Computed values

| crystal | symmetry | case | theory | remark | result | observed |
|---|---|---|---|---|---|---|
| Nb4MoCN4 | R3m, No. 160 | - | PBEsol | - | calculated VBM–CBM gap 0.0 eV | - |
| CaCd2S3 | Cmmm, No. 65 | - | WC | - | mean atomic volume 24 Å³/atom | - |
| SnV4O12 | C2, No. 5 | - | r2SCAN | - | largest local magnetic moment (spin contribution) 0.000 μB | - |
| ordered Si0.5Ge2.5P4 | Pm, No. 6 | - | PBE | - | crystal density 3.257 g/cm^3; mean nearest-neighbour (NN) spacing 2.329 Å; lattice parameter along the a axis 9.881 Å; cell parameter along the b axis 3.801 Å; length of lattice vector c 9.948 Å; ∠(a, c) of the conventional cell 119.3 ° | - |
| Bi3Fe2CoO9 | C2/m, No. 12 | - | PBE+U | - | magnetization M 0.0 μB per atom | - |
| Bi2Pd | I4/mmm | - | r2SCAN+rVV10 | - | mean atomic volume 25 Å³/atom | volume = 24.46 Å³/atom (diffraction) |
| Cu2Ga2S3Se | Pc | - | PBEsol | - | directionally averaged hole effective mass (harmonic mean) 0.283 m_e; configurational energy relative to the ordered C2 structure containing 50% unlike pairs 1.077 meV/atom | - |
| w-AlN | - | lattice fixed to that of GaN | PBEsol | - | lowest optical-branch frequency at the BZ center (negative for an imaginary mode) 233.2 cm^-1; average electronic part of the relative permittivity 4.753; long-wavelength refractive index n∞ averaged over polarisation directions 2.180; extraordinary minus ordinary refractive index 0.059 | unstrained AlN (P63mc): electronic permittivity = 4.6; unstrained AlN (wurtzite, P63mc): refractive index = 2.15 (300 K, infrared) |
| AlB3N4 | Imm2, No. 44 | pressure: 0.5 GPa | LDA | - | calculated Eg (direct) 2.812 eV | - |
| cubic WO3 | - | +2% biaxial strain parallel to (001) | PET-OMAD-S (machine-learned potential) | - | mean atomic volume 14 Å³/atom | unstrained WO3 (P21/c): volume = 13.22 Å³/atom (diffraction) |
| ordered In0.5Ga0.5N | Cm, No. 8 | +0.8% axial strain in the [100] direction | PBE | - | longest In bond length in the first coordination shell 2.202 Å; mean ε_trans -0.213 % | - |
| InBPSb | R3m | at 1.5 GPa | PBE+D3(BJ) | without LO-TO splitting | highest optical phonon frequency at Γ 696 cm^-1 | - |
| ordered Sn0.5Ge0.5O2 | Cmmm, No. 65 | - | RPBE | - | mean atomic volume 12 Å³/atom | - |
| YInF6 | P4/mmm, No. 123 | +1.5% equibiaxial strain in (110), other strain components zero | HSE06@PBE | - | calculated Eg (direct) 6.982 eV | - |
| Ga3PAs2 | P3m1, No. 156 | -3% axial strain in the [1-100] direction | HSE06@PBE | - | calculated Eg (direct) 1.425 eV | - |
| AuAg12In3 | Pmmm, No. 47 | -0.8% axial strain in the [010] direction | r2SCAN | - | DOS within ~0.4 eV of EF 0.284 states/eV per atom; elastic strain energy 0.345 meV/atom; applied uniaxial stress (σ > 0 for tension) -0.715 GPa | - |